Calculated properties

Formula  Symmetry  Theory  Remark  Calculated E_gap [eV]  measured
DySe  Fm-3m  r2SCAN  4f levels left out  0.00  -
chalcopyrite CuGaS2  I-42d  B3LYP  -  2.18  band gap = 2.53 eV (chalcopyrite, 298 K, direct)
Ga3SiCN3  Pm  an optimally tuned hybrid with spin-orbit coupling  -  4.30  -
SbSiTe3  R-3  HSE06  -  0.96  band gap = 0.6 eV (powder, optical absorption edge)
Ba2SrMoO6  P21/c  r2SCAN  -  2.64  -
LaY3Mn4Si4  P4mm  r²SCAN+rVV10  -  0.00  -
laurionite (Pb(OH)Cl)  -  HSE06  -  4.44  -
InGeO3  P-31m  HSE06  -  2.80  -
Na2SiS3  Cmc21  HSE06  -  4.19  -
Ag2In2SeS3  C2  HSE06  -  1.38  -
hexagonal Rb2GeF6  P63mc  r²SCAN+rVV10  -  7.32  -
Cu2CdSiSe4  Pmn21  DD-RSH-CAM with spin-orbit coupling  -  2.07  -
UCoNi  Imma  r2SCAN  -  0.00  -
Y2WO6  P2/c  DD-RSH-CAM with spin-orbit coupling  -  5.95  -
Cd3In2Se6  R3  HSE06  -  1.67  -
Sr2Ga6O11  Pnnm  PBE0  -  5.24  -
MgZnS2  Pna21  DD-r²SCANH with spin-orbit coupling  -  4.88  -
defect chalcopyrite ZnIn2Te4  -  HSE06  -  1.71  band gap = 1.4 eV (indirect, photoconductivity)
La4RhO7  C2/m  HSE06  -  0.74  -
SiSe2  P21/c  HSE06  -  3.09  SiSe2 (phase not stated): band gap = 2.4 eV
Rb2GeSe3  C2/m  DD-RSH-CAM with spin-orbit coupling  -  3.49  -
Pb5ZrTi4O15  Cmm2  HSE06  -  3.32  -
pyrochlore Y2Hf2O7  Fd-3m  r²SCAN0  -  5.94  -
CaCd2Se3  Cc  DD-RSH-CAM with spin-orbit coupling  -  2.94  -